DFT results

RuNi3Ge2Si2 (Pm) by GGA-PBEsol => electronic DOS in a window of about ±0.2 eV centered on the Fermi energy 0.255 states/eV per atom
Zn3GaN (Pm-3m) by LDA (remark: doubtful: it includes the strain energy of another functional's geometry) => E_form 0.31 eV atom⁻¹
B3NPAs (P3m1) by PET-MAD-S 1.6 (machine-learned potential) => V/N 10.5 Å^3/atom
Ge3SiO8 (C2/m), -0.8% uniaxial strain along [100] by PET-OMAD-S (machine-learned potential) => E_strain 0.373 meV per atom, uniaxial stress (tension positive) -1.690 GPa
Hg2ZnS3 (C2), on the lattice of Hg2ZnSe3 by PBE+D3(BJ) => avg. NN distance r_NN 2.398 Å, average distance from the S site to its first coordination shell 2.420 Å
RuCo2PdSi8 (P4/mmm) by GGA-PBE => V/N 14.2 Å^3/atom
spinel ZnGa2O4 (Fd-3m) by GGA-PBEsol => a 8.352 Å, calculated density 6.130 g cm⁻³, avg. NN distance r_NN 1.980 Å, distance from zinc to the closest atom in its first coordination shell 1.973 Å, first-shell Zn bond distance (max.) 1.973 Å; vs measured: a = 8.323 Å (spinel), density = 6.08 g/cm³ (spinel, X-ray density)
SnSiC2 (P3m1) by GGA-PBE (remark: doubtful: it includes the strain energy of another functional's geometry) => E_form 0.42 eV atom⁻¹
ZnCd3S3Se (P1) by GGA-PBEsol => V/N 24.1 Å^3/atom
TiMoN2 (P-3m1), at 10 GPa by GGA-PBEsol => V/N 9.3 Å^3/atom
Y2InGaO6 (R3) by MACE-MPA-0 (machine-learned potential) => lowest q = 0 optical phonon frequency ν_opt (minus sign if imaginary) 131.3 cm⁻¹
Hf2Co3Pt3B2 (P4mm) by MACE-MPA-0 (machine-learned potential) => E_form -0.53 eV atom⁻¹
L12 LuAl3 (Pm-3m) by GGA-PBEsol => calculated density 5.885 g cm⁻³, avg. NN distance r_NN 2.945 Å, a 4.164 Å, mean bond length between the Al site and its 12 nearest neighbours 2.945 Å; vs measured: a = 4.191 Å (powder, X-ray diffraction)
baddeleyite-type HfO2 by GGA-PBEsol (remark: doubtful) => lowest q = 0 optical phonon frequency ν_opt (minus sign if imaginary) 118.2 cm⁻¹
FeGa4 (Im-3m) by GGA-PBE (remark: doubtful) => calculated density 6.463 g cm⁻³, avg. NN distance r_NN 2.408 Å, a 5.561 Å, mean bond length between the Fe site and its 8 nearest neighbours 2.408 Å
GaAlBi2 (R3m) by MACE-MPA-0 (machine-learned potential) => V/N 32.8 Å^3/atom